Compound; Space group; Case; Functional; Result; lab value
InY2Ge2 (110) surface; #127; -; r²SCAN; surface energy σ 0.94 J m-2; -
MoNb3 (321) surface; #223; -; r²SCAN; surface energy σ 2.42 J m-2; -
BiAl8In3Sb12 (101) surface; #1; -; r²SCAN; surface energy σ 0.46 J m-2; -
Pt6Ca2Ge; #12; He interstitial; r²SCAN; change in total magnetic moment of the cell on adding one He atom 0.00 Bohr magnetons; -
AgPb4O4Cl; P4/n; -; r²SCAN+rVV10; "density ρ 8.27 g/cm³; ΔE vs. competing phases 11 meV/atom; E_coh per atom 3.99 eV atom⁻¹"; -
TbCd3; P63/mmc; -; r²SCAN; "density ρ 8.89 g/cm³; ΔE vs. competing phases -23 meV/atom; total density of states (TDOS) at E_F 0.46 per eV per atom"; -
InCu2BS4 (102) surface; #121; -; r²SCAN; surface energy σ 0.43 J m-2; -
Mn3Cd2O8 (100) surface; #12; -; r²SCAN; r²SCAN adsorption energy E_ads of molecularly adsorbed CH4 -0.19 eV; -
PdAl7W12O48; P1; -; r²SCAN; "density ρ 5.20 g/cm³; ΔE vs. competing phases 31 meV/atom; E_coh per atom 6.31 eV atom⁻¹"; -
In2SbSe (111) surface; #123; -; r²SCAN+rVV10; surface energy σ 0.57 J m-2; -
CuTi2N; #194; -; r²SCAN; "shear modulus G 63 GPa; modulus of elasticity 169 GPa"; -
V7FeSr16O32; #123; -; r²SCAN+U; volume 13.3 Å³/atom; -
RhSc3O6; #148; Rh antisite on the Sc site; the study of a defect (r²SCAN, against HSE06's band edges); "mid-gap defect formation energy in the most favourable chemical-potential limit 0.95 eV; formation energy of the defect on its preferred site (Fermi level at midgap, most favourable chemical potentials) 0.95 eV"; -
Al2Sr3As4; #15; H interstitial; r²SCAN+rVV10, against HSE06's band edges; "ionization energy of the deepest defect level, measured from the nearer band edge 0.46 eV; donor energy level below the bottom of the conduction band 1.32 eV; acceptor level above the VBM 0.46 eV; formation energy of H_i⁺ at the VBM 0.83 eV"; -
SnAlMg14; #187; -; r²SCAN; "density ρ 2.28 g/cm³; ΔE vs. competing phases 40 meV/atom; E_coh per atom 1.94 eV atom⁻¹; total density of states (TDOS) at E_F 0.40 per eV per atom"; -
Zr6C2N; #164; -; r²SCAN; magnetization M 0.00 μB/atom; -
IrNi2Nb; #59; neutral Nb monovacancy; r²SCAN; change in total cell magnetization due to one vacancy 0.00 Bohr magnetons; -
GaZnAgSe3; #8; -; r²SCAN+rVV10; magnetization M 0.00 μB/atom; -
NbTi7Al16O40; #42; -; r²SCANh; theoretical E_g 0.83 eV; -
β-tantalum oxide nitride; -; -; DD-RSH-CAM with spin-orbit coupling; theoretical difference between the lowest direct and fundamental band gaps (E_dir − E_g) in DD-RSH-CAM 0.20 eV; -
TiHf2N2; #71; -; r²SCAN; magnetization M 0.00 μB/atom; -
BiLi3Br6; #5; ion: Br, by: vacancy, directions: 1; a search for hops corrected in HSE06 (with a learned potential, which alone relaxed some or all structures); HSE06 migration energy for vacancy-mediated Br diffusion along the most favorable pathway 0.231 eV; -
SnIn2ZnO6; #73; -; r²SCAN+rVV10; "shear modulus G 66 GPa; modulus of elasticity 175 GPa"; -
Hf6CN2; P-31m; (201) surface; r²SCAN; WF 4.04 eV; -
Pd3Se (112) surface; #63; -; r²SCAN+rVV10; surface energy σ 1.11 J m-2; -
ordered inverse spinel manganese orthotitanate; -; neutral O monovacancy, O-rich; r²SCAN+U; defect formation energy 5.60 eV; -
Sr2Pt3In4; P-62m; (11-20) surface; r²SCAN; surface energy σ 0.90 J m-2; -
NaB6; Pm-3m; (110) surface; PBEsol; WF 4.71 eV; -
FeCu5O8; #216; -; r²SCAN+U; volume 10.0 Å³/atom; -
foordite tin niobate (100) surface; -; -; HSE06, as a correction to r²SCAN+rVV10; "HSE06 depth of the valence band maximum below the vacuum level 5.47 eV; depth of the HSE06 conduction band edge below the vacuum level at the most stable surface 3.02 eV"; -
Au2CaBa4O8; #139; -; HSE06; theoretical E_g 2.56 eV; -
GaS; R-3m; -; HSE06; theoretical E_g 2.38 eV; GaS (3-layer polytype, R-3m): band gap = 2.55 eV (film, room-temperature photoluminescence)